At the DFT (LDA) level, triclinic GaAlO3 [P1, no. 1] shows a computed largest energy gap near the Fermi level of 3.096 eV and a computed HOMO-LUMO energy gap ΔE_HL of 3.096 eV. Measurements on GaAlO3 (alloy, R-3c) find a band gap of 6.45 eV (film, XPS energy-loss onset). According to DFT-PBEsol, the (11-20) surface plane of rhombohedral ordered ZnS0.6Se0.4 [R3m, no. 160] (3.9 Å film) has a surface energy per unit area of 0.4 J/m2. According to HSE06@PBE, a N-on-P substitution in tetragonal Ga2Al2PAs3 [P-4m2, no. 115] (1 in 4) has a computed largest energy gap near the Fermi level of 1.160 eV and a computed HOMO-LUMO energy gap ΔE_HL of 1.160 eV. At the DFT-PBEsol level, trigonal AlGa2F9 [P-3m1, no. 164] shows a formation energy from the elements of -2.9 eV/atom. At the PBE0@PBE level, the (11-20) surface of Ga2PAs [P3m1] (7.8 Å film) shows a CBM depth below vacuum of 3.2 eV. At the DFT (LDA) level, the (100) surface of SnGeO4 [P-421m] (4.7 Å film) shows a computed E_g (direct) of 2.011 eV. According to DFT-PBEsol, monoclinic W2MoSi5Ge [C2, no. 5] has an average volume per atom of 14 A^3/atom. At the HSE03 level, the (110) surface plane of MgO (4.5 Å film) shows a computed E_g (direct) of 2.326 eV. When bulk MgO (NaCl type, Fm-3m) is measured, the band gap is 8.0 eV. At the DFT-PBEsol level, orthorhombic PdAuSn8 [C222, no. 21] (remark: without LO-TO splitting) shows a highest phonon wavenumber at q = 0 (without LO–TO splitting) of 158 cm-1. According to DFT (LDA), the (0001) surface plane of rhombohedral ordered Sn0.5Ge0.5 [R-3m, no. 166] (14.1 Å film, hydrogen-capped) (remark: doubtful: it includes the strain energy of another functional's geometry) has a surface energy γ relative to the bulk crystal and gas-phase H2 of 0.412 J/m2. According to DFT-PBE, the (11-20) surface plane of trigonal TlGaPAs [P3m1, no. 156] (8.2 Å film) has an ionization potential of 5.1 eV. At the rev-vdW-DF2 level, an atomically thin sheet of hexagonal MoSeTe [P63mc, no. 186] (3 layers) (remark: doubtful) shows an ionization potential of 5.7 eV.